Na(CH4ON2)Cl·H2O (C2): calculated and measured properties

Volume. Calculations give 10.69 Å³/atom with r2SCAN+rVV10. In the lab it is 11.33 Å³/atom (293 K, diffraction).